| compound | symmetry | case | expt. | functional | remark | result |
|---|---|---|---|---|---|---|
| orthorhombic MgHgHF3 | Cmcm, orthorhombic | - | - | SevenNet-0 (machine-learned potential) | - | min. optical phonon freq. at Γ (imag. as negative) -30.26 1/cm |
| AgCuSn2 | P4mm | - | - | rev-vdW-DF2 | - | electronic density of states near the Fermi level (within about 0.2 eV) 0.444 states/eV per atom |
| orthorhombic Co2PtPd | Cmmm, orthorhombic | - | - | EAM (force field) | without LO-TO splitting | highest-frequency Γ mode without LO–TO splitting 270 1/cm |
| Ga2S3 | P-3m1 | - | Ga2S3 (Cc): band gap 2.8 eV | r2SCAN | - | calculated Eg 0.38 eV |
| triclinic Cs2SiTe4 | P-1, triclinic | - | - | PBE | - | ΔHf -0.72 eV per atom |
| delta-WN | P-6m2 | - | bulk modulus 383 GPa | PET-OMAD-S (machine-learned potential) | - | incompressibility 361 GPa |
| Ni4AgCuIn2 | Pm | - | - | PBEsol | - | average distance from the In site to its 12 nearest neighbors 2.694 angstrom |
| AsP | Cmc21 | - | - | rev-vdW-DF2 | - | average volume per atom 21.0 Å3/atom |
| Cd2SeTe | R3m | -2% biaxial strain in the (0001) plane | - | PBE | without LO-TO splitting | highest-frequency Γ mode without LO–TO splitting 166 1/cm |
| zincblende gallium(III) phosphide | - | +3% shear strain between [110] and [001] | unstrained GaP (zincblende, F-43m): band gap 2.25 eV (indirect) | HSE06@PBE | - | calculated Eg 2.07 eV |
| Sb2Te3 (antimony tritelluride) | - | two-dimensional crystal | - | PBEsol | - | VBM depth below vacuum 4.95 eV |
| CuAu-I GaAlAs2 | - | -2% biaxial strain in the (001) plane | - | PET-OMat-S (machine-learned potential) | without LO-TO splitting | highest-frequency Γ mode without LO–TO splitting 369 1/cm |
| WSSe | - | two-dimensional crystal, -1% biaxial strain in its plane | - | PBEsol | - | energy difference ΔE with respect to the unstrained lattice 3.219 meV per atom; mean normal membrane stress (tension positive) -1.765 N/m |
| cubic lanthanum aluminum oxide | Pm-3m, cubic | +4.5% biaxial strain in the (111) plane, other dimensions held | - | PBE | - | hole effective mass (harmonic mean over directions) 0.968 m_e; energy difference ΔE with respect to the unstrained lattice 59.81 meV per atom; ⟨σ∥⟩ (tension positive) 17.48 GPa |
| orthorhombic LiLaCdP2 | Pmmm, orthorhombic | at 2.5 GPa | - | PBEsol | - | lattice parameter a 3.939 angstrom; b-axis length 4.047 angstrom; lattice constant c 5.814 angstrom; D_calc 5.738 g/cm^3; ⟨dNN⟩ 2.599 angstrom; minimum distance from Cd to its nearest neighbors 2.674 angstrom |
| B3NAsSb | P3m1 | - | - | PBEsol | - | ΔHf 0.41 eV per atom |
| ZrSi5C6 | P3m1 | - | - | SevenNet-0 (machine-learned potential) | without LO-TO splitting | highest-frequency Γ mode without LO–TO splitting 854 1/cm |
| cubic MgPb2TeO6 | Fm-3m, cubic | - | - | LDA | doubtful | hole effective mass (harmonic mean over directions) 0.917 m_e |
| rhombohedral PbSn | R-3m, rhombohedral | +3% biaxial strain in the (10-10) plane | - | LDA | without LO-TO splitting | highest-frequency Γ mode without LO–TO splitting 87 1/cm |
| tetragonal MgCu2 | I4/mmm, tetragonal | +1.5% uniaxial strain along [100] | - | WC | doubtful | energy difference ΔE with respect to the unstrained lattice -0.431 meV per atom |
| Tb3Fe2GeSi | Pbcm | - | - | PBE | - | average volume per atom 19.7 Å3/atom |
| In4Al3P3As4 | R3m | +0.5% biaxial strain in the (0001) plane | - | PBE | doubtful: the gap is so narrow that the bands may be inverted | electron effective mass 0.04 m_e |
| 4H-carborundum | - | -2.4% uniaxial strain along [0001] | unstrained SiC (3C, F-43m): smallest direct gap 6.0 eV (298 K) | GFN1-xTB (tight binding) | - | calculated minimum vertical band gap 3.170 eV |
| Fe2Co2Pt | R3m | - | - | MACE-MPA-0 (machine-learned potential) | - | min. optical phonon freq. at Γ (imag. as negative) 61.95 1/cm |